1. skutterudite CoAs3 (space group Im-3): OFR2 elastic constant C33 276 GPa, elastic constant C44 87.0 GPa, elastic constant C66 87.0 GPa
2. half-Heusler SnNiHf: OFR2 elastic constant C33 263 GPa, elastic constant C44 80.1 GPa, elastic constant C66 80.1 GPa
3. rock-salt BaS (space group Fm3̄m, no. 225): vdW-DF3-opt2 elastic constant C33 106 GPa, elastic constant C44 17.9 GPa, elastic constant C66 17.9 GPa
4. monoclinic AlLiSi₂O₆ (space group C2/c, no. 15): PBE0 elastic constant C33 280 GPa, elastic constant C44 103 GPa, elastic constant C66 79.1 GPa
5. rhombohedral Tl₃AsSe₃ (space group R3m, no. 160): SCAN elastic constant C33 26.1 GPa, elastic constant C44 6.5 GPa, elastic constant C66 5.4 GPa; vs lab value: C33 = 37.2 GPa (acoustic velocity), C44 = 8.15 GPa (acoustic velocity)
6. PbF2 (space group Fm-3m): r²SCAN+D3 elastic constant C33 115 GPa, elastic constant C44 23.4 GPa, elastic constant C66 23.4 GPa; vs lab value: C44 = 24.52 GPa (cubic, single crystal)
7. Sr (space group Fm-3m): BEEF-vdW elastic constant C33 12.9 GPa, elastic constant C44 11.2 GPa, elastic constant C66 11.2 GPa; vs lab value: C44 = 9.9 GPa (from measured phonon spectra)
8. normal spinel Al₂MgO₄: BLYP elastic constant C33 252 GPa, elastic constant C44 143 GPa, elastic constant C66 143 GPa; vs lab value: C44 = 157.58 GPa (spinel, single crystal, 298 K)